Simulation summary

Calculations on a freestanding sheet of As2Br2ClI3 with MS2 (remark: doubtful: it includes the strain energy of another functional's geometry) yield a ΔHf of -0.41 eV per atom.

With MACE-MPA-0 (machine-learned potential), we obtain for InGa2Al3As6 (Pm, no. 6) a ΔHf of -0.39 eV per atom.

With PBEsol, we obtain for MgZnO2 (Pmm2, no. 25) (Pmm2-type ordering) a ΔHf of -2.08 eV per atom.

Calculations on K2PbSnH6 (P4/mmm) with PBEsol yield a ΔHf of 0.06 eV per atom.

With PBEsol+D3(BJ), we obtain for PbHgS2 (R-3m, no. 166) a ΔHf of -0.42 eV per atom.

Calculations on HgZnBiCl (P3m1, no. 156) with LAK (remark: doubtful: it includes the strain energy of another functional's geometry) yield a ΔHf of -0.30 eV per atom.

Calculations on Ti2IrPtSi4 (Pm, no. 6) with PET-OMat-S (machine-learned potential) yield a ΔHf of -0.51 eV per atom.

Calculations on InGaSb2 (P3m1, no. 156) with PBE yield a ΔHf of -0.11 eV per atom.

Calculations on Sn9C (Cm, no. 8) with PBE yield a ΔHf of 0.30 eV per atom.

When PtSi (Pnma) is measured, the formation enthalpy is -120 kJ/mol (298.15 K). Calculations on PtSi (Pmmn, no. 59) with MACE-MPA-0 (machine-learned potential) yield a ΔHf of -0.61 eV per atom.

With MACE-MPA-0 (machine-learned potential), we obtain for SiGe5N8 (Pm, no. 6) a ΔHf of -0.28 eV per atom.

Calculations on MgZnSi2O6 (C2/c, no. 15) with PBEsol yield a ΔHf of -2.59 eV per atom.

Calculations on Ca2Mg4SbBi3 (P3m1, no. 156) with r2SCAN yield a ΔHf of -0.75 eV per atom.

Calculations on CTe3O (Cm, no. 8) with r²SCAN+rVV10 (remark: doubtful: it includes the strain energy of another functional's geometry) yield a ΔHf of 0.47 eV per atom.

Measurements on PtAl2 (Fm-3m) find a formation enthalpy of -252 kJ/mol (quoted from the de Boer and Pretorius compilations). Calculations on CaF2-type PtAl2 with PBEsol yield a ΔHf of -0.86 eV per atom.

With PET-OMat-S (machine-learned potential), we obtain for WMoN2 (Pmm2) a ΔHf of -0.31 eV per atom.

Calculations on La2Co2AlAs (P4mm) with PBEsol (remark: doubtful: it includes the strain energy of another functional's geometry) yield a ΔHf of -0.56 eV per atom.

With PBEsol, we obtain for B2AlN3 (I-4m2, no. 119) a ΔHf of -1.10 eV per atom.

Calculations on Co4GeP (P-6m2) with PBE yield a ΔHf of -0.19 eV per atom.

Measurements on CuCl2 (C2/m) find a formation enthalpy of -220.1 kJ/mol (298 K). With PBE+D3(BJ), we obtain for CuCl2 (P-3m1, no. 164) a ΔHf of -0.51 eV per atom.

Calculations on Ga3Al2P3Sb2 (R3m) with PBEsol yield a ΔHf of -0.24 eV per atom.

With r2SCAN, we obtain for Fe3Co5Pt8 (Amm2, no. 38) (remark: doubtful: it includes the strain energy of another functional's geometry) a ΔHf of -0.22 eV per atom.

Calculations on In5GaTe2Se4 (P3m1, no. 156) with LDA (remark: doubtful: it includes the strain energy of another functional's geometry) yield a ΔHf of -0.41 eV per atom.

Calculations on Sc2O2Se (I4/mmm, no. 139) with MACE-MPA-0 (machine-learned potential) yield a ΔHf of -2.98 eV per atom.